Simulation summary

Q: What does DFT (PBEsol) give for In2GaN3 (space group P3m1, no. 156)?
A: The volume is 14.1 Å3/atom.

Q: What does DFT (PBEsol) give for TlSbO3 (space group R-3, no. 148)?
A: The volume is 14.3 Å3/atom.
When TlSbO3 (P6322) is measured, the volume is 17.40 Å³/atom (diffraction).

Q: What does SevenNet-0+D3(BJ) (machine-learned potential) give for InGaP2 (space group Pmn21) (Pm order with 50% unlike pairs)?
A: The volume is 22.6 Å3/atom.

Task: estimate the r2SCAN meta-GGA result for rock-salt TbAs (remark: doubtful: the cell isn't fully relaxed).
Answer: volume 24.8 Å3/atom
When it is measured, the volume is 24.69 Å³/atom (diffraction).

Q: What does r2SCAN meta-GGA give for Zn2SnGeO6 (space group C2/m, no. 12) (-2% [001] uniaxial strain)?
A: The volume is 11.3 Å3/atom.

Task: estimate the PET-MAD-S 1.6 (machine-learned potential) result for Sn2GeSi (space group Pmm2) (+0.75% biaxial strain in the (001) plane).
Answer: volume 28.2 Å3/atom

Q: What does DFT (PBE) give for YIn3N4 (space group Cmmm, no. 65)?
A: The volume is 13.5 Å3/atom.

Q: What does DFT (PBEsol) give for HfTiZr2O8 (space group I-42m) (+2.25% biaxial strain in the (001) plane)?
A: The volume is 11.2 Å3/atom.

Task: estimate the DFT (PBE) result for CdZnW2O8 (space group P2, no. 3) ((100) plane strained biaxially by +0.8%).
Answer: volume 12.4 Å3/atom

Q: What does DFT-LDA give for TlScF4 (space group P4/mmm, no. 123) (+1% [001] uniaxial strain)?
A: The volume is 16.7 Å3/atom.

Task: estimate the EAM (force field) result for Pd3Fe (space group P4/mmm, no. 123) (remark: not the ground state).
Answer: volume 14.0 Å3/atom

Q: What does DFT (PBEsol) give for NaIF2 (space group R-3m, no. 166)?
A: The volume is 22.6 Å3/atom.

Task: estimate the rev-vdW-DF2 result for CoTe2 (space group P63/mmc, no. 194).
Answer: volume 23.1 Å3/atom
In the lab, CoTe2 (Pnnm) shows a volume of 21.60 Å³/atom (diffraction).

Task: estimate the MACE-MPA-0 (machine-learned potential) result for ZnSe (space group P63/mmc, no. 194).
Answer: volume 19.4 Å3/atom
When ZnSe (F-43m) is measured, the volume is 22.76 Å³/atom (diffraction).

Q: What does DFT-LDA give for PtPd2 (space group Immm, no. 71)?
A: The volume is 14.4 Å3/atom.

Q: What does DFT (PBEsol) give for AuCu3-type ThSn3 (space group Pm-3m) (-2% biaxial strain in the (001) plane)?
A: The volume is 25.5 Å3/atom.
Measurements on unstrained ThSn3 (Pm-3m) find a volume of 26.31 Å³/atom (diffraction).

Q: What does MACE-MPA-0 (machine-learned potential) give for gray antimony (Sb) ((0001) plane strained biaxially by +2%)?
A: The volume is 32.9 Å3/atom.
Measurements on unstrained Sb (R-3m) find a volume of 30.20 Å³/atom (diffraction).

Q: What does rev-vdW-DF2 give for GeScSb3Te7 (space group P3m1, no. 156)?
A: The volume is 31.1 Å3/atom.

Q: What does vdW-DF-cx give for In3GaSe3S (space group P3m1, no. 156) ((0001) plane strained biaxially by +1.2%)?
A: The volume is 27.9 Å3/atom.

Task: estimate the PET-OMat-S (machine-learned potential) result for Tb2BiO2 (space group I4/mmm, no. 139).
Answer: volume 20.8 Å3/atom

Q: What does PET-MAD-S 1.6+D3(BJ) (machine-learned potential) give for W4S5Se3 (space group Cm, no. 8) (-1% [001] uniaxial strain)?
A: The volume is 18.8 Å3/atom.

Task: estimate the DFT (PBEsol) result for TiVFe2 (space group P4/mmm, no. 123) (+3.6% [001] uniaxial strain).
Answer: volume 12.0 Å3/atom

Task: estimate the DFT (PBE) result for Li2H2OTe (space group Pm, no. 6).
Answer: volume 13.9 Å3/atom

Q: What does DFT (PBEsol) give for BaSrO2 (space group R-3m, no. 166) ((11-20) plane strained biaxially by -3.6%)?
A: The volume is 18.1 Å3/atom.